DFT results

According to r2SCANh, Cd3Zn3SeTe5 in P3m1, trigonal (ε_[0001] = +3%, uniaxial) has a calculated bandgap of 1.13 eV.

According to GGA-PBEsol, ZnPbP2 in I-42d, tetragonal has a calculated bandgap of 0.00 eV.

At the evGW0@r2SCAN level, RbBaSrO6I in R3, rhombohedral shows a calculated bandgap of 4.90 eV.

At the vdW-DF-C09 level, GaVO4 in Cmcm shows a calculated bandgap of 2.96 eV.

At the HISS level, iridium monoboride in Pnma, orthorhombic shows a calculated bandgap of 0.00 eV.

At the B3PW91 level, SrInGeH in P3m1, trigonal (keeping the SrInSnH lattice) (remark: doubtful) shows a calculated bandgap of 0.82 eV.

According to GW (G0W0@HSE06), potassium azide in R-3m, rhombohedral has a calculated bandgap of 7.37 eV.

As measured, Ga2AlN3 (alloy, P63mc) has a band gap of 4.09 eV (film, photoluminescence peak). At the DD-RSH-CAM level, Ga2AlN3 in P3m1, trigonal (under uniaxial strain of +3% in the [0001] direction, other dimensions fixed) shows a calculated bandgap of 3.75 eV.